Computed values

## tetragonal perovskite SrRuO₃ (I4/mcm), biaxially strained by +1.6% in the (001) plane
PBE+rVV10L results
DOS within ~0.2 eV of EF: 0.543 states/eV per atom
degree of spin polarisation around EF: -24.46 %
max. atomic spin moment ms: 1.175 Bohr magnetons
measured: unstrained SrRuO3 (Pnma): ordered moment = 1.4 μB (for Ru, neutron powder diffraction)

## orthorhombic Al₂AsSb (Pmm2)
GGA-PBEsol results
remark: without LO-TO splitting
ω_max(Γ): 357 cm^-1

## MgY2GeS6 (P-6m2)
GGA-PBEsol results
cell volume per atom: 22.8 Å³/atom

## rhombohedral La₂PbHfO₆ (R3̄), P = 2 GPa
GGA-PBE results
me*: 1.87 m0

## orthorhombic TaNbO₅ (Pmn2₁), biaxially strained by +0.75% in the (010) plane
HSE06@PBE results
calculated min. direct gap: 4.584 eV

## orthorhombic PtNiGeSi (Pmc2₁)
GGA-PBEsol results
distance from Si to its farthest first-shell neighbor: 2.472 Å

## HfPt (Pm-3m), on the lattice of HfRu
GGA-PBEsol results
remark: without LO-TO splitting
ω_max(Γ): 137 cm^-1

## orthorhombic Mg₃HgO₄ (Cmmm)
MACE-MPA-0 (machine-learned potential) results
lowest optical-branch frequency at the BZ center (negative for an imaginary mode): 87.44 cm^-1

## orthorhombic In₂Ga₃AlSb₆ (Pmm2)
PET-MAD-S 1.6 (machine-learned potential) results
G_VRH: 25.23 GPa
polycrystalline Young's modulus (Hill): 63.99 GPa

## rhombohedral Ni₄AgAuSn₂ (R3m)
PET-OMat-S (machine-learned potential) results
remark: without LO-TO splitting
ω_max(Γ): 189 cm^-1

## triclinic CaGe₂O₅, [010] axis strained uniaxially by -1.5%
PET-OMAD-S+D3(BJ) (machine-learned potential) results
strain energy: 1.363 meV per atom
tension-positive uniaxial stress: 1.578 GPa

## rhombohedral Al₅P₃As₂ (R3m), under biaxial strain of +4.5% in the (0001) plane, other dimensions fixed
PET-MAD-S 1.6 (machine-learned potential) results
strain energy: 46.42 meV per atom
average in-plane stress (σxx + σyy)/2 (tensile > 0): 7.031 GPa